Within DFT-r2SCAN, YCoO₃ (yttrium cobaltite) (No. 62) is found to have a mass density of 6.37 g/cm3 and an E_hull (compound itself excluded from the hull) of 14 meV atom⁻¹.
Within r2SCAN+D4, Pt2S3 (R-3m) is found to have a formation enthalpy of -0.40 eV per atom.
In the lab, BeSiN2 (Pna21) shows a volume of 8.36 Å³/atom (diffraction). Within r2SCAN+rVV10, orthorhombic BeSiN2 (Pna21) is found to have a cell volume per atom of 8.3 A^3/atom.
Within RPBE, the (001) surface of BaAl2Si2 (Pnma) is found to have a nitrogen adsorption energy calculated with the RPBE functional of -0.73 eV.
Within DFT-r2SCAN, Li2GeS3 (Cmc21) is found to have a rigidity modulus of 18 GPa and a modulus of elasticity in tension of 46 GPa.
An interstitial Mg atom (Mgᵢ) in Al₂Pd₅Si (No. 55) was studied in DFT-r2SCAN, where its ΔM_tot of the cell on adding one Mg atom equals 0.00 Bohr magnetons.
CaCs₄Cl₆ (No. 167) was studied in DFT-HSE06, where its calculated band gap Eg equals 6.36 eV.
Within DFT-HSE06, GaSr₂GeP (No. 11) is found to have a cell volume per atom of 28.6 A^3/atom.
Within DFT-PBEsol, Co₂BiO₆ (No. 162) is found to have a cell volume per atom of 10.7 A^3/atom.
The (101) surface of Y2Ir3Si5 (Ibam) was studied in DFT-r2SCAN, where its E_surf equals 1.53 J m⁻².
Within DFT-r2SCAN, the Al₂Ca₅Sb₆(041) surface (No. 55) (remark: on (041), C next to Ca, H to Sb) is found to have a DFT-r2SCAN energy of side-by-side CH₄ dissociation products of 1.11 eV.
Ag₃Ca₄Li (No. 25) was studied in DFT-PBEsol, where its bulk modulus K equals 33 GPa.
the InAg₂BSe₄(110) surface (No. 82) was studied in r2SCAN+rVV10, where its E_surf equals 0.43 J m⁻².
Ga₂RhFe₄ (No. 166) was studied in DFT-r2SCAN, where its largest local moment equals 2.76 Bohr magnetons, its magnetization equals 0.00 T, its modulus of the electron spin polarization P(EF) equals 0.00 % and its magnetic energy difference ΔE = E_other − EFM (lowest-energy other order) equals -25 meV per magnetic atom.
the Bi₁₂GeO₂₀(110) surface (No. 197) was studied in DFT-r2SCAN, where its ΔE_H* (anion site) equals -0.21 eV.
In₄SbTe₃ (No. 139) was studied in r2SCAN+rVV10, with faces that a learned potential relaxed and DFT didn't, where its energy of formation of a 5 nm nanocrystal based on surface slabs optimised with an ML potential instead of DFT equals -0.232 eV per atom.
Within DFT-r2SCAN, the (100) surface of Gd2S3-type Y2O3 (Pnma) is found to have an ionization potential (IP) of 6.24 eV.
Within band alignment (HSE06, as a correction to r2SCAN+rVV10), the (010) surface of Li2In2SiSe6 (Cc) (atoms: as cut, against: water) is found to have a HER driving force of conduction-band electrons at pH 7 from HSE06 of 0.17 eV, a band-edge overpotential for oxygen evolution χ(O₂) at pH 7 (HSE06) of 1.04 eV and a min(HER margin, OER margin) at pH = 7 from HSE06 of 0.17 eV.
Within r2SCAN+rVV10, GeClF₃ (No. 36) is found to have a formation enthalpy of -2.18 eV per atom.
Within DFT-r2SCAN, W₁₈FeZn₁₇N₃₆ (No. 12) is found to have a rigidity modulus of 102 GPa and a modulus of elasticity in tension of 275 GPa.
Within DFT-r2SCAN, the ordered BaCd₀.₁₂₅Zn₁.₈₇₅O₃(010) surface (No. 42) is found to have an E_surf of 1.15 J m⁻².
Within r2SCAN+rVV10, AgCsS₃ (No. 15) is found to have a mass density of 4.12 g/cm3, an E_hull (compound itself excluded from the hull) of 30 meV atom⁻¹ and an atomization energy per atom of 3.19 eV per atom.
the CuBaSeF(100) surface (No. 129) was studied in r2SCAN+rVV10, where its E_surf equals 0.68 J m⁻².
In the lab, Pd3Si (Pnma) shows a formation enthalpy of -252.3 kJ/mol. cementite-type Pd₃Si (spin-unpolarized) was studied in DFT-r2SCAN, where its formation enthalpy equals -0.61 eV per atom.
Within the study of a defect (r2SCAN+rVV10, against HSE06's band edges, with one trapped carrier's self-interaction removed), an As atom occupying a Te lattice site (AsTe) in BeCd₄Te₅ (No. 82) is found to have a formation energy of the defect with the Fermi level at mid-gap, under growth conditions that favour it of 0.38 eV and a ΔHf of the defect at EF = E_VBM + Eg/2 on its energetically preferred site, in its most favorable growth limit of 0.38 eV.
Within DFT-r2SCAN, the Pb₄Th₅(0001) surface (No. 193) is found to have an E_surf of 1.08 J m⁻².
Within DFT-r2SCAN, W₄Nb (No. 12) is found to have a rigidity modulus of 134 GPa and a modulus of elasticity in tension of 348 GPa.
Within DFT-r2SCAN, In₅Au₂Cs (No. 71) is found to have a magnetization M of 0.00 μ_B/atom.
Within DFT-HSE06, TaBe₈Cd₃₁Te₄₀ (No. 1) is found to have a calculated band gap Eg of 0.52 eV.
Within the study of adsorption in HSE06+D4 (starting from r2SCAN+rVV10's structures), the TcRb₂I₄Br₂(101) surface (No. 139) is found to have a ΔE_ads(CO) at the HSE06-D4 level of -0.21 eV.
Within DFT-HSE06, LaYO₄ (No. 11) is found to have a calculated band gap Eg of 4.57 eV.
In₆Cd₃Mg₂ (No. 12) was studied in MS2, where its magnetization M equals 0.00 μ_B/atom.